Compound  Space group  System  experimental value  Method  Remark  Formation energy [eV/atom]
In2AlScO6  R3, No. 146  -  -  PBE  doubtful: it includes the strain energy of another functional's geometry  -2.3
ZnCdSe2  R3m  -  -  LDA  doubtful: it includes the strain energy of another functional's geometry  -0.6
TiCoNiAl  P4mm  -  -  PET-OMat-S (machine-learned potential)  -  -0.5
SrCa5  C2/m  -  -  PBEsol  doubtful: it includes the strain energy of another functional's geometry  0.0
TiHf2Se6  R-3, No. 148  -  -  PBE+D3(BJ)  -  -1.2
Ta2AsP  Imm2, No. 44  -  -  PBE  -  -0.7
In4CdZnO8  F-43m, No. 216  -  -  PBE  -  -1.5
VHfS4  C2/m, No. 12  sheet, 1 ML  -  r2SCAN  doubtful: it includes the strain energy of another functional's geometry  -1.3
beta-Y2Si2O7  C2/m  -  -  PBEsol  -  -3.3
HfZrSn2O8  P-1  -  -  SevenNet-l3i5 (machine-learned potential)  -  -2.5
Zr2GeSi3N8  Pm, No. 6  -  -  PW91  -  -1.0
AlTlPAs  P3m1, No. 156  -  -  PBEsol  -  -0.1
SnKCsCl6  F-43m, No. 216  -  -  PET-MAD-S 1.6 (machine-learned potential)  -  -1.8
silver subfluoride (Ag2F)  P-3m1  -  formation enthalpy -211 kJ/mol, or -0.729 eV/atom (298.15 K)  PBE  -  -0.7
AlInP2  R3m, No. 160  -  -  LDA  -  -0.4
BaLi2Si  Pmmn, No. 59  -  -  MACE-MPA-0 (machine-learned potential)  -  -0.3
InSe  Pnnm, No. 58  -  InSe (rhombohedral, R3m): formation enthalpy -118 kJ/mol (298 K)  PBE  doubtful: it includes the strain energy of another functional's geometry  -0.5
FeSc3Y3Sb2  Amm2, No. 38  -  -  LAK  -  -0.4
LuSi2NbO8  I-4m2, No. 119  -  -  PBE  -  -2.9
Ca2SeTe  R3m, No. 160  -  -  PBEsol+D3(BJ)  doubtful: it includes the strain energy of another functional's geometry  -1.4
Zn4S3O  P3m1, No. 156  -  -  MACE-MPA-0 (machine-learned potential)  -  -0.9
MoPBr  R3m, No. 160  sheet, 1 ML  -  LDA  doubtful: it includes the strain energy of another functional's geometry  -0.3
γ-CuTi  P4/nmm, No. 129  -  formation enthalpy -22.25 kJ/mol (calorimetry)  PET-MAD-S 1.6 (machine-learned potential)  -  -0.2
BiSbSTe2  Cm  -  -  PBE+D3  -  -0.2